{"formula": "rhombohedral NiAg", "sg": "R-3m", "case": "uniaxial strain ε = +1% along [0001]", "xc": "SevenNet-l3i5 (machine-learned potential)", "V/N [Å^3/atom]": 14.8}
{"formula": "MgCd4Se2Te3", "sg": "I-4m2", "case": "-0.75% uniaxial strain along [110]", "xc": "DFT-LDA", "V/N [Å^3/atom]": 30.6}
{"formula": "hexagonal BN", "sg": "P-6m2", "xc": "GGA-PBEsol", "V/N [Å^3/atom]": 5.8, "lab value": "BN (F-43m): volume = 5.91 Å³/atom (diffraction)"}
{"formula": "Ba-122 (BaFe2As2)", "xc": "GGA-PBE", "remark": "doubtful", "V/N [Å^3/atom]": 19.8, "lab value": "volume = 20.43 Å³/atom (293 K, diffraction)"}
{"formula": "tetragonal Ga4P3Bi", "sg": "P-4m2", "xc": "GGA-PBE", "V/N [Å^3/atom]": 23.5}
{"formula": "monoclinic YSc2InN4", "sg": "Cm", "case": "uniaxial strain ε = +1% along [100]", "xc": "PET-OMAD-S (machine-learned potential)", "V/N [Å^3/atom]": 12.4}
{"formula": "rhombohedral GdYPt2Bi2", "sg": "R3m", "xc": "GGA-PBEsol", "V/N [Å^3/atom]": 24.7}
{"formula": "tetragonal SrAl2ZrO6", "sg": "P4/mmm", "xc": "GGA-PBEsol", "V/N [Å^3/atom]": 10.0}
{"formula": "PbAsO3", "sg": "Fm-3m", "case": "at 2 GPa", "xc": "GGA-PBEsol", "V/N [Å^3/atom]": 12.2}
{"formula": "MgPt", "sg": "P213", "case": "-1% biaxial strain in the (001) plane", "xc": "GGA-PBE", "V/N [Å^3/atom]": 16.3}
{"formula": "galena (PbS)", "sg": "Fm-3m", "xc": "GGA-PBEsol", "V/N [Å^3/atom]": 25.7, "lab value": "volume = 25.98 Å³/atom (200 K, diffraction)"}
{"formula": "cubic La2ZnSnO6", "sg": "Fm-3m", "xc": "MACE-MPA-0+D3(BJ) (machine-learned potential)", "V/N [Å^3/atom]": 13.0}
{"formula": "Sr2TiGeO6", "sg": "Fm-3m", "xc": "GGA-PBEsol", "V/N [Å^3/atom]": 11.4}
{"formula": "orthorhombic Sc2AlN3", "sg": "Immm", "case": "(001) in-plane biaxial strain of -1.5%", "xc": "r²SCAN", "V/N [Å^3/atom]": 10.2}
{"formula": "tetragonal Rb3CoF6", "sg": "I4/mmm", "xc": "GGA-PBEsol", "V/N [Å^3/atom]": 18.9}
{"formula": "monoclinic ordered Ge0.25Si0.75O2", "sg": "C2", "case": "(100) in-plane biaxial strain of -0.8%", "xc": "GGA-PBEsol", "V/N [Å^3/atom]": 14.5}
{"formula": "L12 HfRh3", "xc": "GGA-PBE", "V/N [Å^3/atom]": 15.4, "lab value": "volume = 14.96 Å³/atom (diffraction)"}
{"formula": "half-Heusler TiNiSn", "sg": "F-43m", "xc": "PW91", "V/N [Å^3/atom]": 17.6, "lab value": "volume = 17.44 Å³/atom (diffraction)"}
{"formula": "rhombohedral RhCo", "sg": "R-3m", "case": "(0001) in-plane biaxial strain of +3%", "xc": "CHGNet 0.3.0 (machine-learned potential)", "V/N [Å^3/atom]": 13.1}
{"formula": "orthorhombic ordered InTe0.5S0.5", "sg": "Ima2", "xc": "PET-MAD-S 1.6 (machine-learned potential)", "V/N [Å^3/atom]": 29.9}
{"formula": "CsCl-type RuAl", "xc": "GGA-PBEsol", "V/N [Å^3/atom]": 13.2, "lab value": "volume = 13.39 Å³/atom (diffraction)"}
{"formula": "rocksalt ScS", "xc": "GGA-PBE", "V/N [Å^3/atom]": 17.7, "lab value": "volume = 17.23 Å³/atom (diffraction)"}
{"formula": "elpasolite Cs2KInF6", "sg": "Fm-3m", "xc": "GGA-PBEsol", "V/N [Å^3/atom]": 19.6}
{"formula": "hexagonal CoAg", "sg": "P6_3/mmc", "xc": "EAM (force field)", "V/N [Å^3/atom]": 14.3}